Computed values

We ran LDA on a two-dimensional structure of WSSe (space group Cm) (2 layers) (remark: doubtful) and found that its ionisation energy is 5.34 eV.
We ran rev-vdW-DF2 on a sheet of BiSbSeTe2 (space group P2/m) (2 layers) and found that its ionisation energy is 5.16 eV.
We ran LDA on a two-dimensional structure of WMoS2Se2 (space group Pm) (1 layer) (remark: doubtful) and found that its ionisation energy is 6.17 eV.
We ran PBE+D3(BJ) on a sheet of In3GaTeSe3 (space group Cm) (1 layer) (remark: doubtful) and found that its ionisation energy is 5.77 eV.
When the (11-20) surface of A-type Y2O3 (space group P-3m1) (5.5 Å film) is calculated with PBEsol, the ionisation energy is 3.85 eV.
When chalcopyrite MgGeP2(110) (4.1 Å film) is calculated with PBE, the ionisation energy is 5.66 eV.
We ran PBE on Sr2HfZrO6(100) (space group I4/m) (11.6 Å film) and found that its ionisation energy is 5.95 eV.
When BaCa2As2(100) (space group Cmc21) (4.6 Å film) is calculated with HSE06@PBE, the ionisation energy is 3.45 eV.
When a (001) surface slab of Al2Si2O7 (about 9 Å thick (on the ordered crystal's own axes), with In for the outermost Al) is calculated with LDA, the ionisation energy is 5.36 eV.
When Ge2SSe (alloy, Pnma) is measured, the ionisation energy is 5.6 eV (XPS). When a sheet of Ge2SSe (space group Pmc21) (1 layer) is calculated with LDA, the ionisation energy is 4.88 eV.
We ran PBE0@PBE on SnSiC2(11-20) (space group P3m1) (8.4 Å film) and found that its ionisation energy is 5.68 eV.
When a sheet of HfNBr (space group Pmmn) (3 layers) is calculated with HSE06@PBE, the ionisation energy is 6.78 eV.
We ran PBEsol on β-Ge3N4(0001) (space group P63/m) (7.7 Å film) and found that its ionisation energy is 5.98 eV.
When HfVO4(110) (space group I41md) (7.1 Å film) is calculated with r²SCAN, the ionisation energy is 5.22 eV.
We ran PBEsol on MgCdHg3S5(100) (space group Imm2) (8.3 Å film) and found that its ionisation energy is 5.78 eV.
When a two-dimensional structure of Li2ReCl6 (space group R-3) (1 layer) is calculated with PBE+D3(BJ), the ionisation energy is 6.53 eV.
When AlPS4(100) (space group I-4) (5.5 Å film) is calculated with PBEsol, the ionisation energy is 6.13 eV.
We ran PBE0@PBE on the (11-20) surface of NaBiTe2 (space group R3m) (7.9 Å film) and found that its ionisation energy is 5.71 eV.
When the (11-20) surface of ilmenite-type ZnGeO3 (space group R-3) (5.0 Å film) is calculated with r2SCAN+D3(BJ), the ionisation energy is 7.33 eV.
When a sheet of MoSeTe (space group P63mc) (2 layers) is calculated with HSEsol (remark: doubtful), the ionisation energy is 5.92 eV.
When thortveitite-type Y2Si2O7(110) (16.3 Å film) is calculated with PBEsol, the ionisation energy is 6.35 eV.
We ran PBEsol on MgGeO3(100) (space group C2/m) (16.0 Å film) and found that its ionisation energy is 6.61 eV.
We ran PBE on NaCl-type LiH(110) (5.6 Å film) and found that its ionisation energy is 4.32 eV.
We ran PBE+D4+SOC on a two-dimensional structure of beta-InSe (1 layer) and found that its ionisation energy is 5.97 eV.
When a two-dimensional structure of Sn3TeSe5 is calculated with PBEsol (remark: doubtful), the ionisation energy is 5.66 eV.
When a sheet of MoSe2 is calculated with PBEsol, the ionisation energy is 5.36 eV.
When a two-dimensional structure of 1T-SnSe2 (1 layer) is calculated with rev-vdW-DF2, the ionisation energy is 6.16 eV.
Experimentally, Na3Sb (P63/mmc) has an ionisation energy of 3.1 eV (film, effective photoemission threshold of photocathode). When Na3As-type Na3Sb(0001) (14.3 Å film) is calculated with SCAN, the ionisation energy is 2.89 eV.
When wurtzite AlP(11-20) (space group P63mc) (11.6 Å film) is calculated with PBE+D3, the ionisation energy is 5.66 eV.
When the (110) surface plane of hafnon (HfSiO4) (7.0 Å film) is calculated with r²SCAN, the ionisation energy is 8.22 eV.
We ran PBE0@PBE on HfNbNO3(100) (space group P21) (14.9 Å film) and found that its ionisation energy is 8.23 eV.
We ran PBE on SnSi2(11-20) (space group P-3m1) (6.2 Å film, hydrogen-capped) and found that its ionisation energy is 4.86 eV.